trigonal LiSrCrF₆ [No. 149]; LAK; calculated largest E_g near the Fermi energy: 3.920 eV; calculated E_LUMO − E_HOMO: 3.920 eV
BaZrO3 [I4/mcm], Ga substituting for Zr, 1 in 6; DFT-HSE06; calculated largest E_g near the Fermi energy: 4.545 eV; calculated E_LUMO − E_HOMO: 0.000 eV; highest spin magnetic moment among all atomic sites: 0.132 Bohr magnetons; vs experiment: undoped BaZrO3 (cubic perovskite, Pm-3m): band gap 5.3 eV
orthorhombic Sc₂InAl₃N₆ [No. 25], mercury substitutional on aluminum (Hg(Al)) (site 3 of 3), substitution level 1/12; DFT-HSE06; calculated largest E_g near the Fermi energy: 0.946 eV; calculated E_LUMO − E_HOMO: 0.946 eV; net magnetic moment of the simulation cell (spin only): 1 Bohr magnetons; highest spin magnetic moment among all atomic sites: 0.185 Bohr magnetons
monoclinic InAl₅P₅Sb [No. 8], sulfur substitutional on phosphorus (S(P)) (site 2 of 5), substitution level 1/15; DFT-PBEsol; calculated largest E_g near the Fermi energy: 0.720 eV; calculated E_LUMO − E_HOMO: 0.000 eV
monoclinic K₂CdN₁₂ [No. 12], neutral potassium vacancy defect (Vac(K)), supercell size: 45 atoms; DFT-HSE06; calculated largest E_g near the Fermi energy: 4.024 eV; calculated E_LUMO − E_HOMO: 0.000 eV; highest spin magnetic moment among all atomic sites: 0.045 Bohr magnetons
wolframite-type gallium tantalate [No. 13], aluminum substitutional on tantalum (Al(Ta)), substitution level 1/4; HISS (remark: doubtful); calculated largest E_g near the Fermi energy: 3.159 eV; vs experiment: undoped GaTaO4 (P2/c): band gap 4.61 eV (powder, diffuse reflectance)
AuCoF₆, neutral gold vacancy defect (Vac(Au)) in a sheet, supercell size: 32 atoms; LDA+U; calculated largest E_g near the Fermi energy: 0.858 eV; calculated E_LUMO − E_HOMO: 0.000 eV
FeSi-type ruthenium monosilicide; r2SCANh; calculated largest E_g near the Fermi energy: 0.865 eV; calculated E_LUMO − E_HOMO: 0.865 eV; vs experiment: band gap 0.26 eV (electrical transport)
LiNbO3-type zinc metagermanate, tin substitutional on germanium (Sn(Ge)), substitution level 1/8; GW (G0W0@HSE06); calculated largest E_g near the Fermi energy: 4.326 eV; calculated E_LUMO − E_HOMO: 4.326 eV
Ag2SnTe3 [Fdd2]; DFT-HSE06; calculated largest E_g near the Fermi energy: 0.536 eV; calculated E_LUMO − E_HOMO: 0.275 eV; vs experiment: Ag2SnTe3 (phase not stated): band gap 0.08 eV (thermal gap, transport)
monoclinic NaHgSe [No. 12], neutral mercury vacancy defect (Vac(Hg)), supercell size: 24 atoms; r2SCAN+D3(BJ) (remark: doubtful: the cell, or its vacuum, may be too small for this result); calculated largest E_g near the Fermi energy: 1.752 eV; calculated E_LUMO − E_HOMO: 1.752 eV
monoclinic GeSi₇ [No. 13], phosphorus substitutional on germanium (P(Ge)), substitution level 1/4; DFT-HSE06; calculated largest E_g near the Fermi energy: 1.091 eV; calculated E_LUMO − E_HOMO: 0.000 eV
rhombohedral Mo₂SSe₂Te [No. 160], neutral tellurium vacancy defect (Vac(Te)), supercell size: 24 atoms; DFT-HSE06; calculated largest E_g near the Fermi energy: 0.817 eV; calculated E_LUMO − E_HOMO: 0.817 eV
cubic Sr₃CaO₄ [No. 221], phosphorus substitutional on oxygen (P(O)) (next to 2 Ca and 4 Sr), substitution level 1/16; DFT-HSE06; calculated largest E_g near the Fermi energy: 2.091 eV; calculated E_LUMO − E_HOMO: 1.124 eV; net magnetic moment of the simulation cell (spin only): 1 Bohr magnetons; highest spin magnetic moment among all atomic sites: 0.605 Bohr magnetons
beta1-K2ThF6, rubidium substituting for potassium, on 1 of 12 sublattice sites; DFT-HSE06; calculated largest E_g near the Fermi energy: 8.897 eV; calculated E_LUMO − E_HOMO: 8.897 eV
cubic YIrZn₄ [No. 216], neutral iridium antisite on the zinc site (Ir(Zn)), supercell size: 24 atoms; DFT-HSE06; calculated largest E_g near the Fermi energy: 0.728 eV; calculated E_LUMO − E_HOMO: 0.000 eV
triclinic rubidium hydrogen selenate [No. 1], fluorine substitutional on oxygen (F(O)) (site 5 of 12), 4.17% F doping; DFT-HSE06; calculated largest E_g near the Fermi energy: 2.835 eV; calculated E_LUMO − E_HOMO: 2.427 eV; net magnetic moment of the simulation cell (spin only): 1 Bohr magnetons; highest spin magnetic moment among all atomic sites: 0.226 Bohr magnetons
orthorhombic Cd₂HgS₂Se [No. 36], aluminum substitutional on mercury (Al(Hg)), substitution level 1/6; optB86b-vdW; calculated largest E_g near the Fermi energy: 0.432 eV; calculated E_LUMO − E_HOMO: 0.000 eV
rhombohedral MgCdZn₂O₄ [No. 160]; DFT-r2SCAN; calculated largest E_g near the Fermi energy: 0.866 eV; calculated E_LUMO − E_HOMO: 0.866 eV
MgV4S8 [F-43m], Te substituting for S (4-fold site), 1 in 32; DFT-HSE06; calculated largest E_g near the Fermi energy: 0.902 eV; calculated E_LUMO − E_HOMO: 0.902 eV; net magnetic moment of the simulation cell (spin only): 24 Bohr magnetons; highest spin magnetic moment among all atomic sites: 1.771 Bohr magnetons
orthorhombic In₄P₃As [No. 24], neutral arsenic vacancy defect (Vac(As)), supercell size: 32 atoms; r2SCANh; calculated largest E_g near the Fermi energy: 0.242 eV; calculated E_LUMO − E_HOMO: 0.000 eV
rock-salt AgBr [Fm-3m], I substituting for Br, 1 in 16; DFT-HSE06; calculated largest E_g near the Fermi energy: 1.962 eV; calculated E_LUMO − E_HOMO: 1.962 eV; vs experiment: undoped AgBr (Fm-3m): band gap 2.8 eV (probably from optical gap)
FePO4 [C2221], Al substituting for Fe, 1 in 4; DD-RSH-CAM (remark: not the ground state); calculated largest E_g near the Fermi energy: 7.869 eV; calculated E_LUMO − E_HOMO: 7.869 eV; net magnetic moment of the simulation cell (spin only): 15 Bohr magnetons; highest spin magnetic moment among all atomic sites: 4.317 Bohr magnetons
monoclinic Sc₄Al₃N₇ [No. 8], neutral aluminum vacancy defect (Vac(Al)) (site 3 of 3), supercell size: 42 atoms; DFT-HSE06 (remark: doubtful: the moment doesn't fit the electron count, so bands are partly filled on this k-mesh); calculated largest E_g near the Fermi energy: 0.799 eV; calculated E_LUMO − E_HOMO: 0.000 eV; net magnetic moment of the simulation cell (spin only): 1.75 Bohr magnetons; highest spin magnetic moment among all atomic sites: 0.422 Bohr magnetons